Task: estimate the r2SCAN result for Ti2SC [P63/mmc].
Answer: volume 12 Å³/atom
Experiment gives it a volume of 12.49 Å³/atom (diffraction).

Q: What does SevenNet-0+D3(BJ) (machine-learned potential) give for monoclinic C5H13Cl3N2Zn [P2_1, No. 4]?
A: The volume is 10 Å³/atom.
Measurements on it find a volume of 11.21 Å³/atom (293 K, diffraction).

Q: What does rVV10 give for C4H6Cl10Si4 [P-1]?
A: The volume is 18 Å³/atom.
In the lab, it shows a volume of 18.94 Å³/atom (293 K, diffraction).

Task: estimate the PBEsol result for AuAgS4 [P2/c] (+1% biaxial strain in the (001) plane).
Answer: volume 20 Å³/atom

Q: What does PBEsol give for orthorhombic strontium tin titanium oxide (SrSn3Ti4O12) [Amm2, No. 38] (external pressure of 12 GPa)?
A: The volume is 11 Å³/atom.

Task: estimate the PET-OMat-S (machine-learned potential) result for monoclinic yttrium zinc tin oxide (Y2ZnSnO6) [C2/m, No. 12] (external pressure of 7.5 GPa).
Answer: volume 12 Å³/atom

Task: estimate the PET-OMat-S (machine-learned potential) result for Mg5MnS6 [C2/m].
Answer: volume 18 Å³/atom

Task: estimate the HSE06 result for monoclinic LiFeBr2I2 [C2, No. 5] (+1.5% biaxial strain parallel to (001)).
Answer: volume 40 Å³/atom